DFT results

compound & symmetry & case & method & remark & result & experiment \\
\hline
half-Heusler HfPtGe & - & - & GW (G0W0@PBE) & - & theoretical bandgap energy 1.42 eV & - \\
ordered In$_{0.5}$Ga$_{0.5}$Se & R3m & under biaxial strain of -1.6% in the (0001) plane & PBE+D3(BJ) & - & lattice strain Δd/d$_{0}$ of the (0001) planes 1.032 % & - \\
HfTiO4 & I-4m2 & - & RPBE & - & lowest q = 0 optical phonon frequency ν$_{opt}$ (minus sign if imaginary) -182.8 cm-1 & - \\
hcp Cu & P6$_{3}$/mmc & - & PET-OMAD-S (machine-learned potential) & - & cell volume per atom 11.3 Å3/atom & Cu (Fm-3m): volume = 11.83 Å³/atom (diffraction) \\
Sn$_{4}$PbGe$_{3}$ & P3m1 & - & GFN1-xTB (tight binding) & - & B$_{0}$ 61 GPa & - \\
Ni$_{8}$CN & Fm$\bar{3}$m & - & DFT (r2SCAN) & - & net magnetization 0.42 μ_B/atom & - \\
FeCoNi & I4mm & - & DFT (PBEsol) & - & Drude plasma energy ħω_p along the c axis 5.708 eV; orientationally averaged ρλ figure of merit 6.346 10⁻¹⁶ Ω m²; in-plane ρλ product 5.701 10⁻¹⁶ Ω m²; c-axis resistivity–mean free path product 8.198 10⁻¹⁶ Ω m² & - \\
Ag$_{2}$CuSn & Pmm2 & - & LAK & doubtful: it includes the strain energy of another functional's geometry & formation energy 0.16 eV/atom & - \\
InTe & P6$_{3}$/mmc & under biaxial strain of -1.2% in the (0001) plane & PET-OMAD-S+D3(BJ) (machine-learned potential) & - & cell volume per atom 32.4 Å3/atom & unstrained InTe (Fm-3m): volume = 29.22 Å³/atom (diffraction) \\
Ni$_{7}$Ge$_{2}$Si$_{2}$ & P3m1 & - & DFT (PBE) & - & density of states within about 0.4 eV of the Fermi energy 0.517 states/eV per atom & - \\
Mg$_{2}$LiGe & F$\bar{4}$3m & - & PBE+D3 & doubtful: it includes the strain energy of another functional's geometry & formation energy -0.22 eV/atom & - \\
B1 GaN & - & - & HSEsol & - & theoretical bandgap energy 1.76 eV & GaN (wurtzite, P63mc): band gap = 3.4 eV (at Γ) \\
CuIn2 & P-3m1 & - & RPBE & - & density of states within about 0.2 eV of the Fermi energy 0.362 states/eV per atom; average v$_{F}$ 10.55 10⁵ m/s & - \\
TlGaSeTe & P$\bar{6}$m2 & - & r²SCAN+D3(BJ) & - & formation energy -0.33 eV/atom & - \\
BaTaO$_{3}$ & Pm$\bar{3}$m & - & DFT (PBEsol) & - & theoretical density 8.949 g/cm³; ⟨d$_{NN}$⟩ 2.209 Å; lattice constant a 4.081 Å; average distance from the Ta site to its 6 nearest neighbors 2.040 Å & - \\
AgAlO$_{2}$ & P4/mmm & - & DFT-LDA & doubtful & density of states within about 0.2 eV of the Fermi energy 0.142 states/eV per atom & - \\
ordered Ga$_{0.75}$Al$_{0.25}$Sb & Amm2 & - & DFT-LDA & doubtful: the gap is so narrow that the bands may be inverted & conduction-band effective mass 0.02 m_0 & - \\
β-Co & - & - & DFT (PBEsol) & - & B$_{0}$ 241 GPa & bulk modulus = 187 GPa (fcc) \\
CaFCl & P4/nmm & on the lattice of SrFCl & HSEsol & - & theoretical lowest direct bandgap 6.424 eV & - \\
zincblende ZnS & - & under biaxial strain of +1% in the (111) plane & DFT-LDA & - & energy relative to the unstrained structure 2.005 meV/atom; average in-plane stress (tensile positive) 1.691 GPa & - \\
Ag$_{2}$CrNiO$_{4}$ & C2/c & - & PBE+U & - & cell volume per atom 12.3 Å3/atom & - \\
nitratine (NaNO3) & R-3c & -1% biaxial strain in the (0001) plane & HSE03 & - & theoretical lowest direct bandgap 4.988 eV & - \\
CoAgCuPd & P3m1 & - & DFT (PBE) & - & net magnetization 0.49 μ_B/atom & - \\
ordered WS$_{0.5}$Se$_{1.5}$ & P3m1 & - & PBE+D3(BJ) & - & lattice constant a 3.245 Å; c-axis lattice parameter 12.61 Å; theoretical density 9.197 g/cm³; ⟨d$_{NN}$⟩ 2.493 Å & - \\